CuGeF6 [P-1] (-1% biaxial strain in the (001) plane) was studied in SevenNet-0 (machine-learned potential) (remark: without LO-TO splitting), where its highest phonon wavenumber at q = 0 (without LO–TO splitting) equals 587 cm⁻¹.
Ti₂CO [R3m, #160] was studied in HSE06 (remark: without LO-TO splitting), where its highest phonon wavenumber at q = 0 (without LO–TO splitting) equals 723 cm⁻¹.
Ba3V2O8 [R-3m] (+1.5% uniaxial strain along [1-100], other dimensions held) was studied in r2SCAN (remark: without LO-TO splitting), where its highest phonon wavenumber at q = 0 (without LO–TO splitting) equals 869 cm⁻¹.
Within r2SCAN, ZnSe [P3m1] (+3% biaxial strain in the (0001) plane, other dimensions held) (remark: without LO-TO splitting) is found to have a highest phonon wavenumber at q = 0 (without LO–TO splitting) of 233 cm⁻¹. In the lab, unstrained ZnSe (zinc blende, F-43m) shows a highest zone-centre phonon of 205 cm⁻¹ (powder, 300 K, Raman scattering).
Sc2AlN3 [I4/mmm] (+0.75% uniaxial strain along [001]) was studied in HSE06 (remark: without LO-TO splitting), where its highest phonon wavenumber at q = 0 (without LO–TO splitting) equals 737 cm⁻¹.
GaAl₂N₃ [Imm2, #44] was studied in PBEsol (remark: without LO-TO splitting), where its highest phonon wavenumber at q = 0 (without LO–TO splitting) equals 712 cm⁻¹.
Ca₂La₂Ir [P4/mmm, #123] was studied in vdW-DF-C09 (remark: without LO-TO splitting), where its highest phonon wavenumber at q = 0 (without LO–TO splitting) equals 237 cm⁻¹.
Within r2SCAN, HgPt₃Al₈ [Pm3̄m, #221] (remark: without LO-TO splitting) is found to have a highest phonon wavenumber at q = 0 (without LO–TO splitting) of 333 cm⁻¹.
Within PET-MAD-S 1.6 (machine-learned potential), Mg₂Y₂CuAu₃ [I4mm, #107] (remark: without LO-TO splitting) is found to have a highest phonon wavenumber at q = 0 (without LO–TO splitting) of 242 cm⁻¹.
Within PBEsol, YZrPtPd [F4̄3m, #216] (remark: without LO-TO splitting) is found to have a highest phonon wavenumber at q = 0 (without LO–TO splitting) of 184 cm⁻¹.
Within r2SCAN, MoSiGe [P3₂12, #153] (-0.75% biaxial strain in the (0001) plane) (remark: without LO-TO splitting) is found to have a highest phonon wavenumber at q = 0 (without LO–TO splitting) of 355 cm⁻¹.
Within PBEsol, ordered Si₀.₅Ge₀.₅O₂ [Pnc2, #30] (remark: without LO-TO splitting) is found to have a highest phonon wavenumber at q = 0 (without LO–TO splitting) of 843 cm⁻¹.
Au₂CrO₂ [P3̄m1, #164] (+1% biaxial strain in the (0001) plane) was studied in HSE06 (remark: without LO-TO splitting), where its highest phonon wavenumber at q = 0 (without LO–TO splitting) equals 597 cm⁻¹.
Within PET-OMAD-S (machine-learned potential), CaAgP [P6₃/mmc, #194] (remark: without LO-TO splitting) is found to have a highest phonon wavenumber at q = 0 (without LO–TO splitting) of 276 cm⁻¹.
Within r2SCAN, CaMg₂P₂O₈ [P3̄, #147] (remark: without LO-TO splitting) is found to have a highest phonon wavenumber at q = 0 (without LO–TO splitting) of 1197 cm⁻¹.
Within PBEsol, CsKS [P4/nmm] (remark: without LO-TO splitting) is found to have a highest phonon wavenumber at q = 0 (without LO–TO splitting) of 187 cm⁻¹.